DFT results

## monoclinic ScYAl2N4 in No. 10, (010) biaxial strain, ε_∥ = -4.5%, ε_⊥ = 0
PBEsol results
mean distance to the nearest neighbour: 2.050 Å
shortest distance from N to its first shell of neighbours: 1.971 Å
longest distance from N to its first shell of neighbours: 2.239 Å

## cubic ScN in No. 225, with the lattice vectors of NbN
AM05 results
Poisson's ratio (Hill average): 0.210
longitudinal speed of sound in a polycrystal: 10.60 km/s
transverse speed of sound in a polycrystal: 6.423 km/s
elastic Debye temperature: 963.8 K
measured: unstrained ScN (Fm-3m): Debye temperature 721 K

## hexagonal ordered Ge0.5Si0.5O2 in No. 173, external pressure of 3 GPa
WC results
hole mass (harmonic mean over directions): 2.042 m_e

## L12 Ni3Ge, external pressure of 2 GPa
AM05 results
remark: without LO-TO splitting
highest zone-center phonon: 328 cm⁻¹

## monoclinic ZrAl5C6 in No. 12, under +4.5% shear between [010] and [001]
SevenNet-l3i5 (machine-learned potential) results
energy relative to the unstrained cell: 5.062 meV/atom
shear stress: 3.357 GPa

## trigonal PbCdTe2 in No. 156, external pressure of 1 GPa
PBE results
calculated smallest direct gap: 1.349 eV

## rhombohedral ordered PbS0.75Se0.125Te0.125 in No. 166
PET-OMAD-S (machine-learned potential) results
shear modulus (Hill average): 25.28 GPa
Young's modulus (Hill average): 65.11 GPa
elastic constant C11: 84.53 GPa
elastic constant C12: 27.65 GPa
elastic constant C13: 42.15 GPa
elastic constant C33: 67.61 GPa

## SnGeTe2 in Cm
PBEsol results
shortest distance from Sn to its first shell of neighbours: 3.047 Å
longest distance from Sn to its first shell of neighbours: 3.223 Å

## tetragonal ScPO4 in No. 82
MACE-MPA-0 (machine-learned potential) results
volume: 21 Å³ per atom
measured: ScPO4 (I41/amd): volume 10.50 Å³/atom (diffraction)

## cubic RuPb2TaO6 in No. 225, biaxially strained by -2% in the (111) plane
PBE results
magnetic moment: 0.1 μB per atom

## monoclinic ordered WS1.75Te0.25 in No. 8, +1.6% strain applied along the [100] axis
PBE+D3(BJ) results
hole mass (harmonic mean over directions): 0.721 m_e
energy relative to the unstrained cell: 3.003 meV/atom
uniaxial stress, positive in tension: 3.306 GPa

## monoclinic Li2N2S3O3 in No. 5, +1% strain applied along the [100] axis
PET-OMat-S (machine-learned potential) results
volume: 15 Å³ per atom

## rock-salt BaSe in Fm-3m
rev-vdW-DF2 results
volume: 36 Å³ per atom
measured: volume 35.94 Å³/atom (diffraction)

## monoclinic FeMoSi2 in No. 4, under +4.5% shear between [010] and [100]
PBE results
magnetic moment: 0.2 μB per atom

## monoclinic PdBr2 in No. 15, under +2.4% shear between [001] and [010]
GLLB-SC results
hole mass (harmonic mean over directions): 1.692 m_e

## CuAu-I-type MnPd
AM05 results
remark: not the ground state
calculated band gap: 0.0 eV

## cubic ordered CsCd0.5Hg0.5Cl3 in No. 225
WC results
volume: 29 Å³ per atom

## NbSb2 in C2/m
PBEsol results
volume: 22 Å³ per atom
measured: volume 22.25 Å³/atom (130 K, diffraction)

## orthorhombic TiWSi4 in No. 38
r2SCAN results
volume: 14 Å³ per atom

## tetragonal Cu2Cd3Sn3O8 in No. 99
optB88-vdW results
density of states within about 0.4 eV of the Fermi level: 0.265 states/eV per atom
largest spin moment on one atom: 0.000 μB

## rhombohedral ordered Cd0.4Zn0.6S0.8Se0.2 in No. 160, external pressure of 0.5 GPa
WC results
hole mass (harmonic mean over directions): 0.322 m_e

## tetragonal ordered Hf0.5Zr0.5GeO4 in No. 82, biaxially strained by -3% in the (001) plane
PBE results
electron effective mass: 0.86 electron masses

## tetragonal ordered Fe3Ge0.5Si0.5 in No. 123, biaxially strained by -2% in the (001) plane
PBEsol results
magnetic moment: 1.5 μB per atom

## hexagonal MnPdGe in No. 189, with the lattice vectors of TiPdGe
PBE results
magnetic moment: 1.1 μB per atom
measured: unstrained MnPdGe (P-62m): saturation moment per atom 1.167 μB (powder, 6 K, saturation magnetization)